Computed values

| Formula | Space group | Case | Method | Remark | Result | observed |
|---|---|---|---|---|---|---|
| ruthenium dioxide (RuO2) | P42/mnm | constrained to the RhO2 lattice | PBE | - | density of states within about 0.2 eV of the Fermi level 0.561 states/eV per atom | - |
| Ta | Im-3m | -0.5% biaxial strain in the (001) plane | r²SCAN | - | density of states within about 0.2 eV of the Fermi level 1.250 states/eV per atom; mean Fermi velocity 6.212 10⁵ m/s; Drude plasma energy (mean over directions) 8.889 eV; Drude plasma energy (in the basal plane) 8.936 eV; Drude plasma energy (along c) 8.794 eV; resistivity times mean free path, ρλ (mean over directions) 4.316 10⁻¹⁶ Ω m² | unstrained Ta (Im-3m): plasma energy 7.2 eV (295 K, Drude fit), plasma energy 6.2 eV |
| AgAl | I41/amd | - | PBEsol | - | density of states within about 0.2 eV of the Fermi level 0.353 states/eV per atom; mean Fermi velocity 10.05 10⁵ m/s; Drude plasma energy (mean over directions) 8.012 eV; Drude plasma energy (in the basal plane) 8.282 eV; Drude plasma energy (along c) 7.444 eV; resistivity times mean free path, ρλ (mean over directions) 8.508 10⁻¹⁶ Ω m² | - |
| α-Sn | Fd-3m | -0.5% biaxial strain in the (001) plane | PBEsol+D3(BJ) | - | density of states within about 0.2 eV of the Fermi level 0.064 states/eV per atom | - |
| lanthanum arsenide (LaAs) | Fm-3m | constrained to the LaP lattice | PBEsol | doubtful | density of states within about 0.2 eV of the Fermi level 0.129 states/eV per atom | - |
| α-tungsten monoboride | - | - | PBEsol | - | density of states within about 0.2 eV of the Fermi level 0.306 states/eV per atom; shear modulus (Hill average) 217.0 GPa; Young's modulus (Hill average) 542.7 GPa; elastic constant C11 591.5 GPa; elastic constant C12 247.0 GPa; elastic constant C13 243.9 GPa | WB (β, orthorhombic Bf CrB-type, Cmcm): Young's modulus 608 GPa |
| hexagonal niobium diboride | - | - | PBE | - | density of states within about 0.2 eV of the Fermi level 0.344 states/eV per atom; mean Fermi velocity 8.133 10⁵ m/s | - |
| Ta2RuPt | I4/mmm | - | PBEsol | - | density of states within about 0.2 eV of the Fermi level 0.662 states/eV per atom; mean Fermi velocity 5.721 10⁵ m/s; shear modulus (Hill average) 94.64 GPa; Young's modulus (Hill average) 254.4 GPa; elastic constant C11 327.8 GPa; elastic constant C12 266.2 GPa | - |